First-principles data

Ba2LaRuO6 (R-3) by mBJ => net magnetic moment μ 0.30 Bohr magnetons per atom
fluorite CaF2, +0.75% uniaxial strain along [110] by PET-OMAD-S (machine-learned potential) (remark: without LO-TO splitting) => ω_max(Γ) 317 cm^-1 [measured: unstrained CaF2 (fluorite, Fm-3m): highest zone-centre phonon 323 cm⁻¹ (single crystal, 300 K, Raman spectroscopy)]
Sr3CdF8 (No. 221) by GGA-PBE => static relative permittivity 8.9
TiNb2N3 (C2/m), Immm order by r²SCAN => theoretical energy band gap 0.00 eV
NaNO2 (Imm2), +0.8% uniaxial strain along [001] by BLYP+D3(BJ) (remark: without LO-TO splitting) => ω_max(Γ) 1262 cm^-1 [measured: unstrained NaNO2 (ferroelectric, Imm2): highest zone-centre phonon 1320 cm⁻¹ (298 K, nu1 internal mode, A1; only TO frequencies listed)]
WReS2Se2 (No. 187) by SCAN => DOS(EF) 0.320 states/eV per atom, near-EF spin polarization 56.75 %, largest local magnetic moment (spin contribution) 0.520 μ_B
BaHfS3 (No. 99) by GW (G₀W₀@PBE) => theoretical lowest direct band-gap energy E_dir 1.804 eV
Hg2ZnTe3 (No. 44), +3% uniaxial strain along [010], other dimensions held by DFT-LDA => energy relative to the unstrained structure 6.631 meV per atom, longitudinal stress in uniaxial tension (+) or compression (−) 2.208 GPa
PbSnCl4 (No. 166), -3.6% biaxial strain in the (11-20) plane, other dimensions held by GGA-PBE => average distance from each atom to its closest neighbor 2.927 Å, shortest bond length from Sn to its first coordination sphere 2.914 Å, maximum distance from Sn to its first-shell neighbors 2.981 Å
W (Im-3m), +1.5% biaxial strain in the (110) plane, other dimensions held by EAM (force field) => energy relative to the unstrained structure 15.48 meV per atom, mean in-plane stress (negative in compression) 10.64 GPa
cubic perovskite KTaO3, -1.2% biaxial strain in the (001) plane by GGA-PBEsol => CBM effective mass 0.38 m0 [measured: unstrained KTaO3 (perovskite, Pm-3m): electron mass 0.8 m_e (density-of-states, Seebeck coefficient)]
PtSSe (No. 156), P3m1 order with 40% unlike pairs by rev-vdW-DF2 (remark: doubtful: it relaxed to a cell whose proportions differ from the given one's by over 8%) => mean atomic volume 20.2 Å3/atom
NbTi3Si3Ge (No. 6) by LAK (remark: doubtful: it includes the strain energy of another functional's geometry) => ΔHf -0.35 eV per atom
ZrPtSe3Te, atomically thin sheet, +1% biaxial strain in its plane by GGA-PBEsol => average distance from each atom to its closest neighbor 2.571 Å, distance between the outermost atomic planes 3.471 Å, shortest bond length from Pt to its first coordination sphere 2.522 Å, maximum distance from Pt to its first-shell neighbors 2.673 Å
Nb3WS4Se4, atomically thin sheet, +2% uniaxial strain in its plane, at right angles to a shortest lattice vector by GFN1-xTB (tight binding) => theoretical energy band gap 0.00 eV
SnCdO2 (P4mm) by r2SCAN+rVV10 => mean atomic volume 16.6 Å3/atom
WMo2 (No. 69), +0.75% biaxial strain in the (001) plane by GGA-PBE => maximum distance from W to its first-shell neighbors 2.765 Å, strain component in the direction normal to (001) -0.654 %
BiAsS3, sheet, on the lattice of BiSbS3 by GGA-PBE => CBM depth below vacuum 5.30 eV
Lu2FeAl3 (No. 166) by GGA-PBE => DOS near EF (about ±0.2 eV) 0.785 states/eV per atom, near-EF spin polarization -23.51 %, largest local magnetic moment (spin contribution) 2.042 μ_B
Zn7S6Se (No. 44), -1.5% biaxial strain in the (001) plane by mBJ (remark: doubtful: the differences between the cells may be largely numerical noise or rounding) => theoretical lowest direct band-gap energy E_dir 3.302 eV
HfSiC2 (Pm) by GGA-PBE => average nearest-neighbor distance at the 4-coordinate Hf site 2.209 Å
Zr3STe5 (No. 156), -3% biaxial strain in the (0001) plane by PBE+D3(BJ) => length of lattice vector a 3.719 Å, c lattice constant 19.65 Å, volumetric mass density 6.658 g/cm^3, average distance from each atom to its closest neighbor 2.797 Å, shortest bond length from S to its first coordination sphere 2.542 Å, maximum distance from S to its first-shell neighbors 2.542 Å
Hg2Zn2Se2TeS (P3m1) by PET-MAD-S 1.6 (machine-learned potential) => mean atomic volume 26.5 Å3/atom
CoCuAl2 (No. 123) by GGA-PBEsol => DOS near EF (about ±0.2 eV) 0.418 states/eV per atom, ⟨vF⟩ 5.194 10⁵ m/s, near-EF spin polarization -0.35 %, largest local magnetic moment (spin contribution) 0.447 μ_B